SCAN predicts that niobium digermanide (space group Fddd, no. 70) has an electronic density of states at the Fermi level N(EF) of 0.381 states/eV per atom.

DFT (PBEsol) predicts that Ga₄O₈Sn (space group C2/m, no. 12) has an average electron effective mass of 0.25 m0.

DFT (PBEsol) gives ordered Al₀.₅In₀.₅N (space group R3̄m, no. 166) a heat of formation of -0.7 eV per atom.

PET-OMAD-S+D3(BJ) (machine-learned potential) predicts that BGaInN₃ (space group Cm, no. 8) (remark: without LO-TO splitting) has an ω_max(Γ) of 936 1/cm.

DFT-LDA predicts that magnesia (space group Fm3̄m, no. 225) (uniaxially strained by -1.6% along [111]) has a unit-cell parameter a of 4.148 Å, a mass density of 3.753 g cm⁻³, a mean NN distance of 2.074 Å, a shortest Mg nearest-neighbour distance of 2.074 Å, a largest Mg–ligand distance in the first coordination shell of 2.074 Å and a mean strain normal to the load axis of 0.280 %. Experimentally, unstrained MgO (NaCl type, Fm-3m) has a = 4.211 Å. Experimentally, unstrained MgO (magnesia, Fm-3m) has a density of 3.58 g/cm³.

DFT (PBE) predicts that ordered PbZr₀.₅Ti₀.₅O₃ (space group Pmm2, no. 25) ((001) biaxial strain, ε = -1%) has a strain energy per atom of 0.904 meV per atom and an average in-plane normal stress (+ tensile, − compressive) of -0.903 GPa.

PET-OMAD-S (machine-learned potential) predicts that ordered Ge₀.₁₂₅Si₀.₈₇₅ (space group Amm2, no. 38) (at 4.5 gigapascals) has a frequency of the lowest Γ-point optical mode (negative values denote imaginary frequencies) of 69.99 1/cm.

vdW-DF-cx gives A15 niobium stannide (space group Pm3̄n, no. 223) an average DOS within approximately ±0.2 eV of the Fermi level of 1.496 states/eV per atom.

PET-OMat-S (machine-learned potential) predicts that Ge₂SiZr (space group Amm2, no. 38) has a frequency of the lowest Γ-point optical mode (negative values denote imaginary frequencies) of 79.13 1/cm.

PET-OMat-S (machine-learned potential) predicts that CdHgSb (space group F4̄3m, no. 216) has a heat of formation of 0.1 eV per atom.

DFT (PBE) gives cesium monoxide (space group R3̄m, no. 166) (shear strain of +4.5% between the [0001] and [11̄00] directions) a strain energy per atom of 0.048 meV per atom and a σ_shear of 0.008 GPa.

DFT (PBE) predicts that AlB₂NP₂ (space group P3m1, no. 156) has a mass density of 2.908 g cm⁻³, a mean NN distance of 1.913 Å, a unit-cell parameter a of 3.158 Å, a lattice parameter c of 8.234 Å and a mean bond length between the N site and its 3 nearest neighbours of 1.878 Å.

vdW-DF2 predicts that ordered In₀.₂₅Ga₀.₇₅Se₀.₇₅S₀.₂₅ (space group P3m1, no. 156) (uniaxially strained by +4.5% along [11̄00]) has a mean atomic volume of 30 Å3/atom.

PBE+D3 gives w-indium(III) nitride ((0001) biaxial strain, ε = +1%) a mean atomic volume of 16 Å3/atom. Experiment gives unstrained InN (P63mc) a volume of 15.39 Å³/atom (diffraction).

DFT (PBEsol) gives Pb2AlNbO6 (space group Pmm2) a calculated minimum vertical band gap of 1.496 eV.

mBJ gives F₃LiV (space group R3̄, no. 148) ((0001) biaxial strain, ε = +1%) a maximum local spin moment of 2.726 μB.

DFT (PBEsol) gives C₄Cr₃Fe (space group Pmmm, no. 47) a magnetization M of 0.6 μ_B/atom.

revPBE+D3 predicts that AlGaO₃ (space group R3c, no. 161) (uniaxially strained by -3% along [0001]) has a strain energy per atom of 9.005 meV per atom and an axial stress under uniaxial loading (tensile positive) of -10.37 GPa.

AM05 gives C₄Mo₂TaW (space group P6̄m2, no. 187) (uniaxially strained by +1.5% along [11̄00]) an average DOS within approximately ±0.2 eV of the Fermi level of 0.297 states/eV per atom.

rev-vdW-DF2 predicts that Br₈CuSbSn₂ (space group P4mm, no. 99) (constrained to the CuSn₂SbCl₈ lattice) (remark: doubtful: the gap is so narrow that the bands may be crossed or inverted) has a calculated band-gap energy of 0.0 eV.

DFT (r2SCAN) predicts that ferroelectric LN (space group R3c, no. 161) (uniaxially strained by -1% along [11̄00]) has a mean strain normal to the load axis of 0.240 %.

HSE06@PBE predicts that CdPTe₃ (space group C2/m, no. 12) has a calculated minimum vertical band gap of 1.139 eV.

DFT (r2SCAN) predicts that sphalerite zinc telluride has an average electron effective mass of 0.11 m0. In experiments on it, the electron mass is 0.12 m_e (average weighted mass).

DFT (PBEsol) predicts that a 2D slab of indium(II) selenide (biaxial strain ε∥ = -0.75%) has an ionisation energy of 6.0 eV.